First-principles data

antifluorite lithia | PBEsol | calculated band gap 4.90 eV; vs measured: band gap 8.0 eV
RuIrBr6 in #162, S-on-Br substitution (S_Br), 1-in-18 replacement | PBE+D3(BJ) | density of states within about 0.4 eV of the Fermi level 0.488 states/eV per atom
TiNbSiGe in #8, neutral Ti monovacancy (V_Ti), 32 atoms per supercell, pure elements as reference | r²SCAN | formation energy 2.18 eV
GaAlAsSb in #8, Hg-on-Ga substitution (Hg_Ga) (next to 2 As and 2 Sb), 1-in-8 replacement | PBE | substitution energy 0.93 eV
LiGeNbO5 in #62, neutral O monovacancy (V_O) (site 1 of 4), periodic cell with 32 atoms | PBE0@PBE | calculated widest gap near the Fermi level 4.881 eV | calculated gap between filled and empty levels 4.881 eV
Pb3CdSeSTe2 in #1 | r²SCAN | volume 29.7 Å³/atom
MoPt2-type VPt2 (0 0 1) surface, thickness t = 8.4 Å | PBE | work function 5.18 eV
CoCuGeSi (0 1 0) surface in #31, thickness t = 5.6 Å | SevenNet-0 (machine-learned potential) | surface energy 1.24 J/m2
TiP-type ZrAs in P63/mmc, neutral As-on-Zr antisite, 32-atom cell | PBE | density of states within about 0.4 eV of the Fermi level 0.376 states/eV per atom
Hf4S7O in P1 | WC | shear modulus (Hill average) 42.07 GPa | Young's modulus (Hill average) 111.4 GPa
Ru2CoCuAl8 in #123 | r²SCAN (remark: doubtful: the cell and its end members may not have kept one structure) | energy of mixing from RuCuAl4 and RuCoAl4 in the I422 structure -26.34 meV/atom
NaLiNb2O6 in R3, H substituting for O (4-fold site), 1 in 24 | r²SCAN | substitution energy 4.87 eV
Sc2GaAl3N6 in #8, neutral N monovacancy (V_N) (next to 1 Al, 1 Ga and 2 Sc), periodic cell with 36 atoms | PBEsol | mean outward shift of the defect site's first shell of neighbours -0.102 Å | largest shift of a host atom 0.148 Å
Hf4SSe6Te in #6, Cl-on-Se substitution (Cl_Se) (site 4 of 6), 1-in-12 replacement | SevenNet-0+D3(BJ) (machine-learned potential) | substitution energy -0.62 eV
IrPtGe2 in Pmc21, (010) surface, 18.8 Å film | LDA (remark: doubtful: it includes the strain energy of another functional's geometry) | surface energy 1.97 J/m2
VTaC2 (1 1 0) surface in #123, thickness t = 4.3 Å | SevenNet-l3i5 (machine-learned potential) | surface energy 1.72 J/m2
orthorhombic nickel monogermanide (0 0 1) surface, thickness t = 11.7 Å | PBE | surface energy 1.37 J/m2
PtPdSi2 in #26 | r2SCAN+SOC | volume 14.9 Å³/atom
TiNbN2 (11-20) surface in #187, thickness t = 5.8 Å | PBEsol | work function 4.02 eV
Mo3WSe2Te6, sheet | r²SCAN (remark: doubtful: it includes the strain energy of another functional's geometry) | formation energy -0.28 eV/atom
ordered Cd0.5Zn0.5O in #156 | r2SCAN+D4 | shear modulus (Hill average) 23.68 GPa | Young's modulus (Hill average) 66.75 GPa | elastic constant C11 149.4 GPa | elastic constant C12 98.22 GPa | elastic constant C13 104.1 GPa | elastic constant C33 208.1 GPa
ordered W0.25Mo0.75S2 in #8, two-dimensional (2D) nanosheet, 1L nanosheet | PBE+D3(BJ) | mean electron effective mass 0.47 m_e
ordered GaAs0.8Sb0.2 (0 1 0) surface in #8, thickness t = 8.2 Å | HSE06@PBE | calculated band gap 1.50 eV
Pd5Pt3Ge4Si4 in #6 | PBEsol | density of states within about 0.4 eV of the Fermi level 0.275 states/eV per atom | energy of mixing from Pt2GeSi and Pd2GeSi in the Pm structure -13.22 meV/atom